Computed values

Formula & Symmetry & System & Theory & Remark & Volume [Å³ per atom] & lab value \\
\hline
InGaSbBi & R3m & +1.5% biaxial strain in the (10-10) plane & DFT-PBEsol & - & 33.7 & - \\
Cu2ZnSnSSe3 & Cm & - & DFT-PBEsol & - & 21.9 & - \\
AlSc$_{2}$As$_{3}$ & P$\bar{6}$m2 & - & SevenNet-l3i5 (machine-learned potential) & - & 20.4 & - \\
ordered Zr$_{0.5}$Ti$_{0.5}$GeSi & C2 & - & DFT-PBEsol & - & 15.8 & - \\
ordered Si$_{0.5}$Sn$_{0.5}$ & Ama2 & - & DFT-PBEsol & - & 26.9 & - \\
Hf$_{3}$Ge$_{2}$ & P4/mbm & +1.2% uniaxial deformation along [110] & DFT-PBEsol & - & 18.4 & - \\
NbTaTiLaO₈ & P2 & - & MACE-MPA-0 (machine-learned potential) & - & 12.9 & - \\
PtZnF$_{6}$ & R$\bar{3}$ & - & PET-OMat-S (machine-learned potential) & - & 13.2 & volume 12.37 Å³/atom (diffraction) \\
ordered MoS$_{0.5}$Se$_{1.5}$ & P3m1 & (0001)-plane biaxial strain: +2% & rev-vdW-DF2 & - & 20.4 & - \\
WCrTiN$_{3}$ & P3m1 & at 6 gigapascals & PET-OMat-S (machine-learned potential) & - & 9.3 & - \\
rhombohedral WS$_{2}$ & - & +2% uniaxial deformation along [0001] & MACE-MPA-0+D3(BJ) (machine-learned potential) & - & 18.0 & unstrained WS2 (R3m): volume 17.74 Å³/atom (diffraction) \\
Fe$_{2}$BaP$_{2}$Cl$_{2}$ & C2/m & - & DFT-PBEsol & - & 20.0 & - \\
ordered Rb$_{0.5}$Li$_{0.5}$CuTe & P$\bar{3}$m1 & - & DFT-PBEsol & - & 23.5 & - \\
CdCaF$_{4}$ & P4/nmm & - & PBE+D3(BJ) & - & 14.6 & - \\
VHf$_{2}$Se$_{6}$ & P$\bar{3}$m1 & - & vdW-DF & doubtful & 26.5 & - \\
sphalerite-type CdSe & - & - & DFT-r2SCAN & - & 28.8 & CdSe (P63mc): volume 28.05 Å³/atom (diffraction) \\
ordered Cd$_{0.5}$Mg$_{0.5}$Se & Cm & - & DFT-PBEsol & - & 27.2 & - \\
Ga$_{3}$PAs$_{2}$ & P3m1 & - & GFN1-xTB (tight binding) & - & 23.4 & - \\
ordered Ba$_{1.5}$Sr$_{0.5}$OBr$_{2}$ & Cm & - & MACE-MPA-0 (machine-learned potential) & - & 32.1 & - \\
AlGaO3 & R3c & +2% biaxial strain in the (11-20) plane & MACE-MPA-0 (machine-learned potential) & - & 9.6 & - \\
SnNiMnV & F$\bar{4}$3m & at 16 gigapascals & MACE-MPA-0 (machine-learned potential) & - & 12.7 & - \\
PdPt$_{2}$IrSi$_{4}$ & Pm & (001)-plane biaxial strain: +1% & DFT-PBE & - & 15.2 & - \\
GaIn$_{5}$As$_{5}$Sb & P3m1 & - & DFT-r2SCAN & - & 28.6 & - \\
HgMnTe2 & P-4m2 & - & DFT (LDA) & - & 30.9 & - \\